Formula & Space group & Case & Functional & Remark & Result & lab value \\
\hline
TiGeAs & P4/nmm, no. 129 & - & HSE06 & doubtful: it includes the strain energy of another functional's geometry & enthalpy of formation -0.60 eV/atom & - \\
PdPt6Mg & Fm-3m, no. 225 & - & PET-OMAD-S (machine-learned potential) & - & enthalpy of formation -0.33 eV/atom & - \\
GaAgCa2 & Fm-3m, no. 225 & - & PBEsol & - & bulk modulus B0 43 GPa & - \\
Rb2SeSO5 & P1 & - & PBEsol & doubtful: two programs disagree under PBEsol & electron effective mass 4.73 m_0 & - \\
NbCaNO2 & I4cm, no. 108 & - & SCAN & doubtful & mh* (harmonic average over directions) 0.495 m_0 & - \\
yttrium orthoniobate & I41/amd, no. 141 & - & r2SCAN+D3(BJ)-ATM & - & theoretical minimum vertical band gap 4.612 eV & YNbO4 (monoclinic fergusonite, C2/c): band gap 4.55 eV (powder, UV-vis diffuse reflectance) \\
nine-layer rhombohedral barium ruthenium trioxide & - & - & LDA & - & electronic density of states near the Fermi level (within about 0.4 eV) 0.578 states/eV per atom & - \\
Zn4SnSe5 & I-4m2, no. 119 & - & optB88-vdW & - & theoretical minimum vertical band gap 0.854 eV & - \\
Rb2AuCl & Cmcm & +1.2% uniaxial strain along [010] & PBEsol & - & lowest optical phonon frequency at Γ (imaginary shown as negative) 23.62 cm-1 & - \\
NbIrCu4 & F-43m & - & r2SCAN-L & - & enthalpy of formation -0.14 eV/atom & - \\
AlCu & Pm-3m, no. 221 & (001) in-plane biaxial strain of +1.6% & r2SCAN & - & lowest optical phonon frequency at Γ (imaginary shown as negative) 260.5 cm-1 & - \\
strontium titanium oxide & R-3, no. 148 & (10-10) in-plane biaxial strain of +1.5% & PBEsol & - & lowest optical phonon frequency at Γ (imaginary shown as negative) 127.6 cm-1; average electronic part of the relative permittivity 4.654; static refractive index n(0) averaged over directions 2.157 & unstrained SrTiO3 (Pm-3m): electronic permittivity 6.1 (refractive index squared), refractive index 2.409 (single crystal, at 589 nm) \\
Cd4ZnBeSe6 & Cm, no. 8 & in the unit cell of BeZnCd4S6 & HSE06 & - & theoretical band gap 2.47 eV & - \\
Li3NaCs2F6 & C2, no. 5 & - & PBEsol & - & V/N 14.4 Å^3/atom & - \\
lithium magnesium borate & P-1, no. 2 & - & MACE-MPA-0+D3(BJ) (machine-learned potential) & - & bulk modulus B0 96 GPa & - \\
beta-dimagnesium silicide & - & (111) biaxial strain, ε∥ = +2%, ε⊥ = 0 & r2SCAN & - & theoretical band gap 0.39 eV & unstrained Mg2Si (Fm-3m): band gap 0.79 eV \\
Swarts reagent & Ama2, no. 40 & - & B3PW91 & - & theoretical band gap 6.02 eV & optical gap 4.3 eV (UV-vis-NIR absorption edge) \\
NbTaMg4N6 & Cm, no. 8 & (100) biaxial strain, ε∥ = +2.4%, ε⊥ = 0 & PBEsol & - & lowest optical phonon frequency at Γ (imaginary shown as negative) 150.2 cm-1; average electronic part of the relative permittivity 5.523; static refractive index n(0) averaged over directions 2.350 & - \\
Ba3Lu2O7 & I4/mmm & - & r2SCAN & - & V/N 16.7 Å^3/atom & - \\
SiGe & Imm2, no. 44 & pressurized to 2 GPa & LDA & - & theoretical band gap 0.00 eV & Si0.5Ge0.5 (alloy, amorphous): optical gap 1.43 eV (film, hydrogenated a-Si,Ge:H, about 50 at.% Ge, magnetron sputtered, Tauc plot) \\
KCsSbH & P3m1, no. 156 & - & B1WC & - & V/N 36.5 Å^3/atom & - \\
AgCsTe & P63/mmc, no. 194 & - & WC & doubtful: it includes the strain energy of another functional's geometry & enthalpy of formation -0.62 eV/atom & - \\
SnPb4S5 & C2/m, no. 12 & - & r2SCAN & - & theoretical band gap 0.40 eV & Pb0.8Sn0.2S (alloy, Pnma): band gap 1.22 eV (295 K, diffuse reflectance) \\
PtTe & R-3m, no. 166 & ε_[1-100] = +2.4%, uniaxial & r2SCAN+D3(BJ) & - & V/N 22.9 Å^3/atom & unstrained PtTe (R-3m): volume 22.65 Å³/atom (diffraction) \\
Ag2Sr2PAs & P-6m2, no. 187 & - & PBEsol & - & lowest optical phonon frequency at Γ (imaginary shown as negative) 61.41 cm-1 & - \\
SnGe7Si4 & P1 & +1.6% biaxial strain in the (001) plane & LDA & - & strain energy per atom 6.028 meV per atom; average in-plane stress (tensile positive) 2.630 GPa & - \\
β-hafnium molybdate & C2/c, no. 15 & ε_[100] = +1.5%, uniaxial & PBEsol & without LO-TO splitting & highest optical phonon frequency at Γ 999 cm-1 & - \\
K2PdPt2Te4 & Fmmm & - & sX-LDA & doubtful: it includes the strain energy of another functional's geometry & excess enthalpy over a mechanical mixture of Fmmm K2Pt3Te4 and Fmmm K2Pd3Te4 3.272 meV per atom & - \\
HgCd4SSe4 & R3m, no. 160 & (0001) in-plane biaxial strain of +1.6% & SOGGA & - & strain energy per atom 3.469 meV per atom; average in-plane stress (tensile positive) 1.377 GPa & - \\
Ca2CdWO6 & R3 & - & SCAN+rVV10 & - & enthalpy of formation -2.67 eV/atom & - \\
NiLi2O2 & R-3m, no. 166 & - & rev-vdW-DF2 & - & maximum site-projected spin moment 1.486 μ_B & - \\
AlCoIrTi & F-43m, no. 216 & pressurized to 12 GPa & r2SCAN+rVV10 & - & electronic density of states near the Fermi level (within about 0.2 eV) 0.260 states/eV per atom; mean magnitude of the group velocity on the Fermi surface 4.633 10⁵ m/s; spin polarization near EF 99.99 %; maximum site-projected spin moment 1.205 μ_B & - \\